1. Nb5Al (space group Cmmm): HSE density of states within about 0.2 eV of the Fermi level 0.746 states/eV per atom
2. NaGaSTe (space group P-3m1), on the lattice of InGaSTe: vdW-DF3-opt2 density of states within about 0.2 eV of the Fermi level 0.780 states/eV per atom
3. Ti2W (space group I4/mmm): r²SCAN density of states within about 0.2 eV of the Fermi level 1.595 states/eV per atom, mean Fermi velocity 2.772 10⁵ m/s, shear modulus (Hill average) 40.27 GPa, Young's modulus (Hill average) 110.6 GPa, elastic constant C11 239.4 GPa, elastic constant C12 115.0 GPa
4. LaInAlSn (space group Pmmm): HISS+SOC (remark: doubtful) density of states within about 0.2 eV of the Fermi level 0.505 states/eV per atom, mean Fermi velocity 6.066 10⁵ m/s
5. Ti4InN2S (space group P-6m2): GGA-PBEsol density of states within about 0.2 eV of the Fermi level 0.500 states/eV per atom, shear modulus (Hill average) 112.1 GPa, Young's modulus (Hill average) 275.6 GPa, elastic constant C11 309.5 GPa, elastic constant C12 90.05 GPa, elastic constant C13 105.2 GPa
6. bcc Mo, +1.5% uniaxial strain along [001]: GGA-PBEsol density of states within about 0.2 eV of the Fermi level 0.631 states/eV per atom, mean Fermi velocity 7.868 10⁵ m/s, Drude plasma energy (mean over directions) 8.719 eV, Drude plasma energy (in the basal plane) 8.752 eV, Drude plasma energy (along c) 8.653 eV, resistivity times mean free path, ρλ (mean over directions) 5.944 10⁻¹⁶ Ω m²; vs measured: Mo (Im-3m): product of resistivity and mean free path = 6.2 10⁻¹⁶ Ω m² (film, 295 K, by Fuchs' model, Fuchs-Sondheimer fit of resistivity against thickness); unstrained Mo (Im-3m): plasma energy = 5.78 eV (from infrared Drude fit, optical), plasma energy = 7.5 eV
7. Pt5Cu (space group P4/mmm), on the lattice of Au5Cu: MS-PBEl density of states within about 0.2 eV of the Fermi level 1.572 states/eV per atom
8. L21 InLaAg2: SCAN+rVV10 density of states within about 0.2 eV of the Fermi level 0.350 states/eV per atom, mean Fermi velocity 6.997 10⁵ m/s
9. NiCu2 (space group P-62m): r2SCAN+rVV10 density of states within about 0.2 eV of the Fermi level 0.589 states/eV per atom
10. Ti2NbV2Fe (space group C2/m), -1.5% biaxial strain in the (100) plane: LDA (remark: doubtful: the average over energy may be far from the value at the Fermi level itself, and can even change the other way) density of states within about 0.2 eV of the Fermi level 0.895 states/eV per atom
11. Co2Sn3Pb (space group Fmm2), at 6 GPa: rev-vdW-DF2 density of states within about 0.2 eV of the Fermi level 0.514 states/eV per atom
12. Mg4LaSi3 (space group P4/mmm), on the lattice of Mg4LaGa3: LDA density of states within about 0.2 eV of the Fermi level 0.334 states/eV per atom
13. LaNi3Cu2 (space group P6/mmm), +1.2% biaxial strain in the (0001) plane: GGA-PBEsol density of states within about 0.2 eV of the Fermi level 0.581 states/eV per atom, energy relative to the unstrained cell 3.182 meV/atom, mean in-plane stress, positive in tension 2.984 GPa
14. Mo4Al3Pt (space group Fmm2): v2-sregTM density of states within about 0.2 eV of the Fermi level 0.544 states/eV per atom
15. In2GaN2As (space group P3m1), +4.5% shear strain between [1-100] and [11-20]: r²SCAN density of states within about 0.2 eV of the Fermi level 0.072 states/eV per atom, energy relative to the unstrained cell 5.734 meV/atom, shear stress 2.384 GPa
16. Ti2Ga (space group Cmcm): r²SCAN density of states within about 0.2 eV of the Fermi level 0.859 states/eV per atom